Calculated properties

* CoNiSi₄ (P4/mmm), biaxially strained by -3.6% in the (001) plane, cell otherwise fixed: MACE-MPA-0 (machine-learned potential) energy relative to the unstrained cell 50.56 meV/atom, mean in-plane stress, positive in tension -18.71 GPa
* Pt2ZnAg (P4/mmm), -2% biaxial strain in the (001) plane: DFT (PBEsol) volume 14.8 Å³/atom
* Gd₂FeSbO₇ (Imma): PBE+U lattice constant a 7.322 Å, lattice constant b 7.439 Å, lattice constant c 10.40 Å
* TiCrN2 (P-6m2): SevenNet-l3i5 (machine-learned potential) formation energy -0.96 eV/atom
* Ag₃Cu₃Sn₂ (Pmm2), (100) in-plane biaxial strain of +1.5%: DFT (r2SCAN) calculated band gap 0.00 eV
* TaNbRh6 (P4/mmm): DFT (PBE) density of states within about 0.2 eV of the Fermi level 0.548 states/eV per atom
* Ti2MoN3 (Immm): DFT (LDA) density of states within about 0.2 eV of the Fermi level 0.453 states/eV per atom
* SnZnSSe (R3m): DFT (PBEsol) volume 23.9 Å³/atom
* B2 NiAl (Pm-3m), +2% uniaxial strain along [111]: DFT (PBE) density of states within about 0.2 eV of the Fermi level 0.427 states/eV per atom, mean Fermi velocity 6.925 10⁵ m/s, energy relative to the unstrained cell 4.108 meV/atom, uniaxial stress, positive in tension 5.332 GPa
* Al5C3N (P63/mmc), -1% uniaxial strain along [0001]: MS2 calculated band gap 1.69 eV [expt.: unstrained Al5C3N (alloy, P63/mmc): band gap 2.2 eV]
* CoB (cobalt monoboride) (Cmcm): DFT (PBEsol) density of states at the Fermi level 0.346 states/eV per atom, mean Fermi velocity 3.212 10⁵ m/s
* Li₂Ag₃ (I4/mmm), (001) in-plane biaxial strain of +2.4%: MACE-MPA-0 (machine-learned potential) volume 16.9 Å³/atom
* CuAlI₄, atomically thin sheet, +0.5% in-plane biaxial strain: HSE03 calculated band gap 1.41 eV
* HgZnS₂ (P3m1), +1% strain applied along the [112̄0] axis: Stillinger-Weber (force field) volume 22.4 Å³/atom
* RhCo₄ (I4/mmm): DFT (PBEsol) magnetic moment 1.42 μB/atom
* ZrTiSi₄ (F222): revPBE density of states within about 0.2 eV of the Fermi level 0.357 states/eV per atom